Task: estimate the mBJ result for SnSiO4 (space group I-4).
Answer: CBM effective mass 0.86 m_e

Task: estimate the DFT (PBE) result for gallium monophosphide (GaP).
Answer: CBM effective mass 0.10 m_e
When it is measured, the electron mass is 0.25 m_e (n-type, cyclotron mass, B along [100], pulsed-field cyclotron resonance).

Task: estimate the DFT (PBE) result for GaBP2 (space group R3m).
Answer: CBM effective mass 0.32 m_e

Q: What does DFT (LDA) give for ordered Ba1.5Sr0.5NBr (space group No. 6) (remark: doubtful)?
A: The CBM effective mass is 0.59 m_e.

Task: estimate the optB88-vdW result for cubic boron monoarsenide.
Answer: CBM effective mass 0.31 m_e

Task: estimate the DFT (PBEsol) result for LiPN2 (space group I-42d) (-1% uniaxial strain along [100]).
Answer: CBM effective mass 0.44 m_e

Q: What does DFT (PBEsol) give for ordered In0.5Al0.5P (space group No. 115)?
A: The CBM effective mass is 0.33 m_e.

Task: estimate the WC result for 3C-carborundum (space group No. 216) (+2.4% [110] uniaxial strain, lateral dimensions fixed) (remark: doubtful: differences from other cells or methods may come from unequal k-meshes, smearings or other settings).
Answer: CBM effective mass 0.30 m_e
When unstrained SiC (zincblende, F-43m) is measured, the electron mass is 0.31 m_e.

Q: What does DFT (PBEsol) give for α-gallia (space group No. 167)?
A: The CBM effective mass is 0.23 m_e.
In experiments on Ga2O3 (alpha (corundum, rhombohedral), R-3c), the electron mass is 0.297 m_e (film, in the basal plane, infrared ellipsometry).

Q: What does RPBE give for cubic SrF2 (space group Fm-3m)?
A: The CBM effective mass is 0.52 m_e.

Task: estimate the DFT (LDA) result for aluminium arsenide (AlAs) (uniaxially strained by -2.4% along [110]).
Answer: CBM effective mass 0.32 m_e
In experiments on unstrained AlAs (F-43m), the electron mass is 0.71 m_e (low temperature).

Task: estimate the DFT (PBEsol) result for Ba4S3O (space group Pm-3m).
Answer: CBM effective mass 0.44 m_e